compound  space group  system  method  remark  highest phonon wavenumber at q = 0 (without LO–TO splitting) [cm⁻¹]  observed
WPtCd  P4/nmm  -  HISS  without LO-TO splitting  233  -
V₂Sn  I4/mmm  under 9 GPa pressure  DFT-PBEsol  without LO-TO splitting  288  -
ZnGeP₂  Pna2₁  -  DFT-PBEsol  without LO-TO splitting  387  ZnGeP2 (I-42d): highest zone-centre phonon = 399 cm⁻¹ (optical phonon spectroscopy)
Rb₂WO₂F₄  C2/m  lattice fixed to that of K₂WO₂F₄  DFT-r2SCAN  without LO-TO splitting  889  -
GeSi₄C₄Sn  I4̄  uniaxial [001] strain of +1.5%  DFT-r2SCAN  without LO-TO splitting  757  -
Ga₂Al₂As₃Sb  Cmm2  uniaxial [010] strain of +3%, laterally clamped  MACE-MPA-0 (machine-learned potential)  without LO-TO splitting  310  -
Ti₃Co  Immm  -  DFT-HSE06  without LO-TO splitting  306  -
Sn₃InO  Pm3̄m  (001) in-plane biaxial strain of +2%  DFT-HSE06  without LO-TO splitting  87  -
Ti₄Pt₄PbSi₃  I4̄2m  -  DFT-PBEsol  without LO-TO splitting  356  -
HfZr₂NbN₄  Pmmm  -  DFT-PBEsol  without LO-TO splitting  562  -
GaAl₂P₂Sb  I4̄m2  under 2 GPa pressure  DFT-r2SCAN  without LO-TO splitting  433  -
Li2RuBr6  R-3  -  r²SCAN+rVV10  without LO-TO splitting  286  -
YScIn2N4  P4/mmm  +3.6% biaxial strain in the (001) plane  optB86b-vdW  without LO-TO splitting  537  -
In4AlP5  I-4m2  -  PET-OMat-S (machine-learned potential)  without LO-TO splitting  401  -
LiInTe2  P-3m1  -  DFT-HSE06  without LO-TO splitting  241  -
Sc₃As₂S  Immm  -  DFT-PBEsol  without LO-TO splitting  291  -
Cs₆B₂AsP₃  P1  -  DFT-PBEsol  without LO-TO splitting  1111  -
Ag₇Si  Fm3̄m  -  DFT-PBEsol  without LO-TO splitting  193  -
In₅P₄As  Imm2  -  DFT-PBEsol  without LO-TO splitting  330  -
Hg₅S₂Se₃  R3m  lattice fixed to that of Cd₅S₂Se₃  PET-OMAD-S (machine-learned potential)  without LO-TO splitting  276  -
Li4RaSb2  R-3m  -1% biaxial strain in the (0001) plane  HSEsol  without LO-TO splitting  383  -
Zn3AsCl2I  Pm  -  MACE-MPA-0+D3(BJ) (machine-learned potential)  without LO-TO splitting  263  -
Ba3Sr3P3ICl2  Cm  -2.4% biaxial strain in the (001) plane  DFT-HSE06  without LO-TO splitting  258  -
SiN₂  Pa3̄  uniaxial [111] strain of +2%  N12  without LO-TO splitting  1013  -
Mg₃V₂O₈  Cmce  -  DFT-r2SCAN  without LO-TO splitting  926  -
rutile VO2  P42/mnm  -  HSEsol  doubtful: the result may have an error that comes from the set-up or the analysis; without LO-TO splitting  837  VO2 (low-temperature phase, P21/c): highest zone-centre phonon = 710 cm⁻¹ (infrared-active, E perpendicular to a_m, infrared spectroscopy)
YLuV₂Se₈  I4̄  +1.5% equibiaxial strain in (001), other strain components zero  PET-MAD-S 1.6 (machine-learned potential)  without LO-TO splitting  333  -
spinel Ni₂GeO₄  -  under 8 GPa pressure  PET-OMat-S (machine-learned potential)  without LO-TO splitting  749  -
Ba₂SrRuSe₆  I4/m  -  DFT-r2SCAN  without LO-TO splitting  199  -
Ga2AlSb3  I-4m2  +2.4% uniaxial strain along [100]  DFT-r2SCAN  without LO-TO splitting  327  -
CrNiP  P6̄2m  -  DFT-r2SCAN  without LO-TO splitting  380  -
MnCo7  Fm-3m  -  HSE03  without LO-TO splitting  300  -